Crystal; Space group; System; Functional; Remark; Result; measured
NbWS2Se2; -; sheet, -1.5% biaxial strain in its plane; DFT (PBEsol); -; "average distance from each atom to its closest neighbor 2.444 Å; thickness between the outermost atoms 3.288 Å; shortest W–neighbor distance in the first coordination shell 2.389 Å; d_max from W to its first coordination shell 2.531 Å"; -
KCuNbN2; P-4m2, #115; -; DFT (PBEsol); -; "theoretical density 4.431 g/cc; average distance from each atom to its closest neighbor 2.215 Å; unit-cell parameter a 3.669 Å; unit-cell parameter c 6.225 Å; ⟨d_NN⟩ (Nb site, 4-fold coordination) 2.056 Å"; -
wurtzite CdSe; P63mc; +1% uniaxial strain along [0001], other dimensions held; GLLB-SC; -; computed band gap 1.3 eV; unstrained CdSe (P63mc): band gap 1.7 eV (300 K)
K4SnS4; P-43m, #215; -; DFT-LDA; -; V/N 28 Å³/atom; -
Ta2O5; Pmmn; -1.5% uniaxial strain along [001], other dimensions held; DFT (PBE); -; "average distance from each atom to its closest neighbor 1.941 Å; shortest Ta–neighbor distance in the first coordination shell 1.913 Å; d_max from Ta to its first coordination shell 2.226 Å"; -
AuScCl4; C2/m, #12; -; DFT (PBE); -; direction-averaged hole mass m_h (harmonic mean) 1.709 m_e; -
CaSn; Cmcm, #63; -1% uniaxial strain along [001]; DFT (PBE); -; "unit-cell parameter a 4.830 Å; length of lattice vector b 11.63 Å; unit-cell parameter c 4.347 Å; theoretical density 4.318 g/cc; average distance from each atom to its closest neighbor 3.103 Å; shortest Ca–neighbor distance in the first coordination shell 3.261 Å"; CaSn (base-centered orthorhombic Cmcm): a = 4.81, b = 11.54, c = 4.35 Å (single crystal, single-crystal X-ray diffraction, on the paper's own axes)
Cs2VPbCl6; Fm-3m, #225; on the lattice of Cs2VPbBr6; DFT (PBEsol); -; "isotropic shear modulus μ (Hill approximation) 6.76 GPa; Young's modulus (Voigt–Reuss–Hill average) 17.55 GPa; elastic modulus C11 30.79 GPa; elastic modulus C12 6.25 GPa; elastic modulus C44 4.44 GPa; maximum spin magnetic moment on a single atom 2.600 μ_B"; -
L10 NiFe; P4/mmm, #123; started as Cmmm; DFT (PBEsol); -; "D(E) averaged from about 0.2 eV below to about 0.2 eV above E_F 0.620 states/eV per atom; degree of spin polarisation around E_F -34.70 %; maximum spin magnetic moment on a single atom 2.554 μ_B; relative energy E_rel (reference: P4/mmm structure) 0.78 meV per atom"; Fe0.5Ni0.5 (alloy, Fm-3m): ordered moment 2.6 μB (for Fe, neutron diffraction and magnetometry)
AuGaBi2; P3m1; -; PET-OMat-S (machine-learned potential); -; E_form 0.1 eV per atom; -
cubic SrHfO3; Pm-3m; -; DFT (PBE); doubtful: it includes the strain energy of another functional's geometry; relative energy E_rel (reference: Cmcm structure) 26.36 meV per atom; -
Pb2HfZrO6; I4mm, #107; +1% biaxial strain in the (110) plane; DFT (PBEsol); -; "strain-induced change in total energy 2.137 meV per atom; average in-plane stress (tensile positive) 2.619 GPa"; -